Formula; Space group; Case; Method; Remark; Volume per atom [Å^3/atom]; experiment
cubic Ga4PN3; No. 215; -; GFN1-xTB (tight binding); -; 15; -
tetragonal MoVC2; No. 123; -; MACE-MPA-0 (machine-learned potential); -; 10; -
rhombohedral Cd2AsCl; No. 166; at 2 GPa; PET-OMat-S (machine-learned potential); -; 24; -
damiaoite (In2Pt); -; -; MS2; -; 21; volume = 21.37 Å³/atom (diffraction)
orthorhombic AlAg; No. 59; +2.4% biaxial strain parallel to (010); EAM (force field); doubtful: it relaxed to a cell whose proportions differ from the given one's by over 8%; 17; unstrained AlAg (R-3m): volume = 17.18 Å³/atom (diffraction)
trigonal SnSeTe; No. 156; at 2 GPa; PBE+D3(BJ); -; 26; -
PtCu6; R-3m; -1% biaxial strain in the (0001) plane; PBEsol; -; 12; -
orthorhombic SnPb2Ba3O9; No. 65; at 10 GPa; r²SCAN; -; 14; -
orthorhombic SnSrO3; No. 74; -; rigid-ion Morse (force field); -; 13; SnSrO3 (Pnma): volume = 13.07 Å³/atom (diffraction)
monoclinic NbTi3Hf2N6; No. 8; -; SevenNet-0 (machine-learned potential); -; 11; -
trigonal Nb2C; No. 164; -; PET-OMAD-S (machine-learned potential); -; 14; -
trigonal V2Be2BaO8; No. 164; -; PBE+U; -; 15; -